crystal  symmetry  case  experiment  theory  remark  result
ordered InSe2.5S0.5  P1  -  -  r2SCAN+D3(BJ)  -  conduction-band effective mass 0.32 m_0
ordered Hf0.8Zr0.2  I4/m  on the lattice of Sc4Zr  -  DFT-PBEsol  -  basal-plane resistivity due to electron-phonon scattering at 300 K 50.49 uOhm cm; c-axis resistivity due to electron-phonon scattering at 300 K 59.89 uOhm cm; λ_e-ph 1.189; mean free path of electrons at 300 K 1.715 nm
CuBi2CrO6  C2/m  -  -  PBEsol+SOC  -  density of states within about 0.4 eV of the Fermi energy 0.432 states/eV per atom; maximum spin magnetic moment on a single atom 1.944 μB; maximum absolute site-resolved orbital moment m_orb 0.036 μB
GeS2  P3121  +0.75% biaxial strain in the (0001) plane  -  DFT-HSE06  without LO-TO splitting  highest phonon wavenumber at q = 0 (without LO–TO splitting) 419 1/cm
BaCuInSn  R3m  -  -  PET-OMat-S (machine-learned potential)  -  Hill shear modulus 18.98 GPa; aggregate Young's modulus Y (VRH) 48.72 GPa; elastic stiffness coefficient c11 63.27 GPa; elastic stiffness coefficient c12 25.01 GPa; elastic stiffness coefficient c13 27.85 GPa; elastic stiffness coefficient c33 51.16 GPa
Cd2Zn3S2Te3  R3m  +2.4% biaxial strain in the (0001) plane, other dimensions held  -  PET-OMat-S+D3(BJ) (machine-learned potential)  -  lowest optical phonon frequency at Γ (imaginary shown as negative) 26.66 1/cm
MgY2O4  Imma  -  -  PET-OMAD-S (machine-learned potential)  -  atomic volume 13.8 Å³ per atom
PbSn2ZnS4  Cm  -  -  DFT-PBEsol  doubtful  direction-averaged optical dielectric constant 12.59; directionally averaged long-wavelength refractive index 3.548
FrNaHgS2  I-4m2  -  -  PET-MAD-S 1.6+D3(BJ) (machine-learned potential)  -  atomic volume 28.8 Å³ per atom
ordered Ga0.5Al0.5As0.75Sb0.25  C2  -  -  rev-vdW-DF2  -  atomic volume 25.2 Å³ per atom
alpha-As2Te3  C2/m  -2% biaxial strain in the (001) plane  -  r2SCAN+D3(BJ)  -  lowest optical phonon frequency at Γ (imaginary shown as negative) 37.28 1/cm
Ga2PN  Cm  -  -  BLYP  doubtful: it includes the strain energy of another functional's geometry  GaN–GaP mixing energy (P63mc endmembers as reference) 242.0 meV/atom
Al7P4As2Sb  R3m  -  -  DFT-PBEsol  -  lowest optical phonon frequency at Γ (imaginary shown as negative) 39.58 1/cm; direction-averaged lattice contribution to the thermal conductivity at 300 K 24.79 W/m-K; κ_L (⊥ c, 300 K) 31.28 W/m-K; lattice thermal conductivity (κ_xx + κ_yy + κ_zz)/3 at 300 K with one isotope per element 24.91 W/m-K
ScHBr2  P6_3/mmc  -  -  HSE06+D3(BJ)  -  atomic volume 18.4 Å³ per atom
PtAu5  C2/m  -  -  DFT-r2SCAN  without LO-TO splitting  highest phonon wavenumber at q = 0 (without LO–TO splitting) 156 1/cm
ordered CsBa0.75Sr0.25As0.5Sb0.5  Fmm2  -  -  DFT-PBEsol  doubtful  direction-averaged optical dielectric constant 6.839; directionally averaged long-wavelength refractive index 2.615
ordered In0.75Al0.25Sb0.25As0.75  Amm2  -  -  DFT-HSE06  -  calculated minimum vertical band gap 0.591 eV; harmonic average of the effective mass of holes over crystal directions 0.108 m_0
FrLiS  Cmcm  -  -  DFT-PBEsol  -  formation energy per atom -1.01 eV/atom
BaAg2GeS4  I222  -  BaAg2GeS4 (I-42m): volume = 23.36 Å³/atom (diffraction)  PET-OMat-S (machine-learned potential)  -  atomic volume 24.7 Å³ per atom
LaBiIn2O6  Imm2  -  -  DFT-HSE06  -  calculated E_g 3.99 eV
KAg2PSe4  I-42m  -  -  optPBE-vdW  -  atomic volume 27.0 Å³ per atom
Cd3MgS3Te  R3m  -  -  DFT-PBEsol  doubtful  direction-averaged optical dielectric constant 6.361; directionally averaged long-wavelength refractive index 2.522
VH4O2Br2  C2/m  -  -  PBEsol+DMFT  not the ground state  maximum long-time d-shell magnetic moment in the paramagnetic phase 2.971 μB; maximum equal-time d-shell moment 3.048 μB
V2Pt  Fmmm  -  -  DFT-PBEsol  -  formation energy per atom -0.35 eV/atom
Mg2CdO3  Pmmm  -  -  mBJ  -  calculated E_g 2.98 eV
AgAlSe2  P3m1  +0.75% uniaxial strain along [1-100]  -  DFT-r2SCAN  without LO-TO splitting  highest phonon wavenumber at q = 0 (without LO–TO splitting) 360 1/cm
Si4C3Ge  Pmm2  +1% biaxial strain in the (001) plane  -  MS-B86bl  -  density of states within about 0.2 eV of the Fermi energy 0.096 states/eV per atom; avg. in-plane stress (+ = tension) 2.997 GPa
Li2CuAs  P63/mmc  -  -  DFT (LDA)  -  formation energy per atom -0.54 eV/atom
Hg3Zn4Se7  I-4m2  -  -  PET-OMAD-S (machine-learned potential)  without LO-TO splitting  highest phonon wavenumber at q = 0 (without LO–TO splitting) 222 1/cm
PtRuCuAl  P4_2/mmc  on the lattice of PtAgCuAl  -  DFT-PBEsol  -  average nearest-neighbor distance 2.676 angstrom; average nearest-neighbor distance at the 12-coordinate Ru site 2.723 angstrom
Ca2CdSbBi  Cmc2_1  -  -  PET-OMAD-S+D3(BJ) (machine-learned potential)  -  lowest optical phonon frequency at Γ (imaginary shown as negative) 41.20 1/cm; direction-averaged lattice contribution to the thermal conductivity at 300 K 1.082 W/m-K; lattice thermal conductivity (κ_xx + κ_yy + κ_zz)/3 at 300 K with one isotope per element 1.088 W/m-K
Zn6S2Te3Se  P1  -  -  DFT (LDA)  -  calculated E_g 1.28 eV